DFT results

Q: What does GGA-PBE give for tetragonal ordered Sn0.5Ge0.5Te (P4/mmm, #123)?
A: The volume is 30.7 Å³/atom.

Task: estimate the optB88-vdW result for rhombohedral PbBrI (R3m, #160) (+1.2% biaxial strain in the (0001) plane).
Answer: volume 40.8 Å³/atom

Task: estimate the GFN1-xTB (tight binding) result for tetragonal ordered Zr0.25Ti0.75O2 (P-4m2, #115) (-2.4% biaxial strain in the (001) plane).
Answer: volume 10.9 Å³/atom

Q: What does MACE-MPA-0 (machine-learned potential) give for Sr2RuNbO6 (P4/mmm)?
A: The volume is 13.2 Å³/atom.

Task: estimate the GGA-PBE result for cubic TlSnF3 (Pm-3m, #221) (at 4.5 GPa).
Answer: volume 19.2 Å³/atom

Task: estimate the SevenNet-0 (machine-learned potential) result for orthorhombic K2TaNbO6 (Amm2, #38).
Answer: volume 20.6 Å³/atom

Task: estimate the r2SCAN+rVV10 result for trigonal ordered Ge0.75Si0.25 (P-3m1, #164).
Answer: volume 22.0 Å³/atom

Task: estimate the Stillinger-Weber (force field) result for rhombohedral ZnHgSeTe (R3m, #160) (-1.5% biaxial strain in the (10-10) plane).
Answer: volume 27.3 Å³/atom

Task: estimate the GGA-PBEsol result for orthorhombic Na3PAs2Br2 (Fmm2, #42).
Answer: volume 28.4 Å³/atom

Task: estimate the PBE+D3(BJ) result for orthorhombic ordered W0.75Mo0.25Se2 (Pmm2, #25) (at 6 GPa).
Answer: volume 18.3 Å³/atom

Q: What does rev-vdW-DF2 give for hexagonal NbPI (P-6m2, #187)?
A: The volume is 25.2 Å³/atom.

Q: What does rigid-ion Morse (force field) give for MgZnAl4O8 (Cm)?
A: The volume is 9.6 Å³/atom.

Q: What does GGA-PBE give for trigonal InGaPAs (P3m1, #156) (+2% biaxial strain in the (0001) plane)?
A: The volume is 25.9 Å³/atom.

Task: estimate the GGA-PBE result for SmV6In2Ga4 (Immm).
Answer: volume 17.4 Å³/atom

Task: estimate the r²SCAN result for rhombohedral PbSc2TiO6 (R32, #155) (at 6 GPa).
Answer: volume 12.3 Å³/atom

Q: What does PET-MAD-S 1.6 (machine-learned potential) give for Ge2SSe (R-3m)?
A: The volume is 21.2 Å³/atom.

Q: What does GGA-PBEsol give for B20 MnSi?
A: The volume is 11.3 Å³/atom.
As measured, it has a volume of 11.84 Å³/atom (diffraction).

Task: estimate the PET-MAD-S 1.6+D3(BJ) (machine-learned potential) result for orthorhombic Li5PS4Cl2 (Amm2, #38) (+1.5% uniaxial strain along [010]).
Answer: volume 18.0 Å³/atom

Q: What does GGA-PBEsol give for orthorhombic ordered Ba0.5Ca0.5Si2 (C2221, #20)?
A: The volume is 23.0 Å³/atom.

Q: What does r²SCAN give for fluorite IrO2?
A: The volume is 10.0 Å³/atom.
Experimentally, IrO2 (P42/mnm) has a volume of 10.68 Å³/atom (diffraction).

Q: What does PBE+U give for CsRbVO3 (Cmce)?
A: The volume is 22.2 Å³/atom.

Q: What does PBEsol+U give for Ba2TiSnO6 (Fm-3m)?
A: The volume is 13.5 Å³/atom.

Q: What does GGA-PBEsol give for tetragonal RuCoPd2Si8 (P4mm, #99) (+3% biaxial strain in the (001) plane)?
A: The volume is 14.8 Å³/atom.

Task: estimate the GGA-PBE result for orthorhombic Ni5AuZn6 (Pmmm, #47) (+2% biaxial strain in the (100) plane).
Answer: volume 12.9 Å³/atom